Task: estimate the AM05 result for C15 CaPd$_2$ (at 4.5 GPa).
Answer: N(E) within ~0.2 eV of E$_F$ 0.573 states/eV per atom

Q: What does GGA-PBE give for InBi in No. 129?
A: The mean atomic volume is 31.1 Å^3/atom.
Experimentally, it has a volume of 29.88 Å³/atom (diffraction).